First-principles data

## MnS2 in P63mc, biaxially strained by -3.6% in the (0001) plane
LDA results
remark: doubtful
volume per atom: 15.0 Å³/atom
lab value: unstrained MnS2 (Pa-3): volume = 18.76 Å³/atom (diffraction)

## Be5Fe in F-43m, ε_[001] = -3%, uniaxial
TM results
total magnetic moment per atom: 0.25 μ_B/atom

## Sr2Ca2AsBiO in I4mm, biaxially strained by -1.5% in the (110) plane
GGA-PBEsol results
remark: doubtful
hole effective mass (harmonic mean over directions): 0.260 m_e

## ZnSiO3 in Pmma
RPA@r2SCAN results
ΔHf: -2.44 eV/atom
lab value: ZnSiO3 (phase not stated): formation enthalpy = -294.6 kcal/mol (298 K)

## Ga4Sb3N in Pm-3m
PET-OMat-S (machine-learned potential) results
volume per atom: 21.8 Å³/atom

## CoCu3 in Cmcm, 90° spin spiral
LDA results
density of states within about 0.4 eV of the Fermi energy: 0.903 states/eV per atom
maximum local spin moment: 1.113 Bohr magnetons
relative energy vs. the run started with all spins parallel: 105.3 meV per Co atom

## Zr3Ru2Pt in P4/mmm, biaxially strained by +2% in the (001) plane
PET-OMat-S (machine-learned potential) results
volume per atom: 18.2 Å³/atom

## SiSeS in P-4m2, on the lattice of GeSeS
rev-vdW-DF2 results
compression modulus: 26 GPa